Formula & Symmetry & System & Theory & Remark & Result & experiment \\
\hline
Mg$_{2}$PbZrO$_{6}$ & #225 & - & r²SCAN & - & crystallographic density D$_{x}$ 5.260 g cm⁻³; average distance from each atom to its closest neighbor 2.216 Å; cell length a 8.240 Å; Mg-site bond length averaged over the 12 nearest neighbours 2.913 Å & - \\
InScO$_{3}$ & #156 & -2.4% (11$\bar{2}$0) biaxial strain & r²SCAN & - & electron effective mass m* 0.38 m0 & - \\
CaSrTi$_{2}$O$_{6}$ & #25 & - & PBEsol & - & electron effective mass m* 0.64 m0 & - \\
B20 MnSi & P213 & -0.8% biaxial strain in the (001) plane & PBEsol & - & net spin moment 0.44 μB per atom & unstrained MnSi (P213): saturation moment per atom 0.2 μB (magnetization measurement) \\
ordered W$_{0.25}$Mo$_{0.75}$Te$_{2}$ & #44 & -1.2% (001) biaxial strain & rev-vdW-DF2 & - & hole effective mass (harmonic mean over directions) 1.491 m0; strain-induced change in total energy 2.381 meV/atom; direction-averaged in-plane stress σ$_{ip}$ (positive for tension) -1.218 GPa & - \\
K6NbVSe8 & R3 & - & PBE & - & electron effective mass m* 1.32 m0 & - \\
MgRuP$_{2}$ & #160 & P = 2 GPa & PBE & - & volume strain ε$_{V}$ -2.309 % & - \\
2H-tantalum disulfide & #194 & - & LDA & doubtful: it includes the strain energy of another functional's geometry & ΔH$_{f}$ -1.24 eV/atom & formation enthalpy -354 kJ/mol (powder, Kubaschewski's thermochemical tables) \\
W3Ta5 & P2/m & +4.5% shear strain between [001] and [010] & RPBE & - & calculated bandgap energy 0.00 eV & - \\
ZrS$_{2}$ (zirconium disulfide) & #164 & - & optB88-vdW & - & minimum optical phonon frequency ω$_{min}$ at the Γ point (imaginary modes negative) 144.3 cm⁻¹ & - \\
ThCoZn$_{4}$ & #63 & - & r²SCAN & - & ΔH$_{f}$ -0.12 eV/atom & - \\
LaYAl2O6 & R32 & +2% biaxial strain in the (0001) plane & PBE & - & calculated E$_{g}$ (direct) 4.522 eV & - \\